DFT results

pyrite-type PdSe₂, (110) surface, 9.0 Å thick layer | MACE-MPA-0 (machine-learned potential) | surface energy 0.48 J m-2
demicheleite-(I) (BiSI), substitutional Se on the S site, sublattice concentration 1/8 | PBE+D3 | theoretical largest E_g near the Fermi energy 1.627 eV | theoretical energy separation between the highest filled and lowest empty states 1.627 eV [experimental value: undoped BiSI (Pnma): band gap 1.5 eV (powder, room-temperature diffuse reflectance)]
hexagonal SiC (#194), (11-20) surface, 7.1 Å thick layer | DFT-PBEsol | mean NN distance 1.920 Å | film thickness measured between the outermost atomic centers 5.707 Å | minimum interatomic distance 1.862 Å
orthorhombic Fe-Co-Ni compound Fe₂CoNi (#44), (100) surface, 4.9 Å thick layer | DFT-r2SCAN (remark: doubtful: it includes the strain energy of another functional's geometry) | surface energy 2.20 J m-2
tetragonal Si₂CGe (#115) | DFT-PBEsol | lattice parameter a 3.484 Å | cell length c 9.949 Å
Rb2NiF6 (Fm-3m) | DFT-PBEsol | lattice parameter a 8.395 Å | ρ_calc 3.858 g/cc | mean NN distance 2.055 Å | minimum interatomic distance 1.790 Å [experimental value: a = 8.45 Å (cubic)]
Ta₃AlC₂ MAX phase, neutral C on the Al site, 48-atom host supercell, chemical potentials taken from the elemental phases | rev-vdW-DF2 (remark: doubtful: it includes the strain energy of another functional's geometry) | formation energy E_f 4.88 eV
Hg2AsI (R3m), Cl substituting for I, 1 in 7 | DFT (LDA) | mean density of states in a window of roughly ±0.4 eV centred on E_F 0.122 states/eV per atom